compound, symmetry, system, functional, remark, electron effective mass [mₑ], measured
Bi2S3, P21/m, -, DFT (r2SCAN), doubtful, 0.32, "Bi2S3 (Pnma): electron mass 0.76 m_e (polycrystal, 3.4e+19 carriers per cm³, 295 K)"
C4H3F2N, Pbca, at 2 GPa, DFT (LDA), -, 0.58, -
Al4In3P4As3, R3m, at 4.5 GPa, DFT (r2SCAN), -, 0.35, -
MgNbVO6, Cm, -, hybrid DFT (HSE06), doubtful, 2.19, -
CSe2, Pa-3, at 3 GPa, rVV10, doubtful, 1.68, -
InAl2P2Sb, Cm, -, AM05, doubtful, 0.35, -
C4H10Se, P21, at 4 GPa, mTASK, -, 1.25, -
Al5GaP4Sb2, Cm, on the lattice of GaAl5P4As2, DFT-PBEsol, -, 0.34, -
C20H16Br2, P-1, at 3 GPa, DFT (LDA), -, 1.40, -
vacancy-ordered double perovskite Rb2SeBr6, Fm-3m, -2.4% uniaxial strain along [111], DFT (LDA), doubtful, 0.41, -
RbK4CuSb2 (rubidium potassium copper antimonide), R-3m, -, rSCAN, -, 0.21, -
Cs2MnF6 (cesium hexafluoromanganate(IV)), P-3m1, +1% biaxial strain in the (0001) plane, DFT (LDA), doubtful, 7.22, -
In2MnZnF6, Fm-3m, -, DFT-PBEsol, -, 0.42, -
POF, P21, +3.6% uniaxial strain along [001], GLLB-SC, doubtful: the cell may not be fully relaxed, 1.76, -
Mg2Pb6TeSSe6, I4mm, -, DFT (r2SCAN), -, 0.16, -
Pb3Cd2S3Te2, R3m, "+3% uniaxial strain along [1-100], other dimensions held", DFT (r2SCAN), -, 0.27, -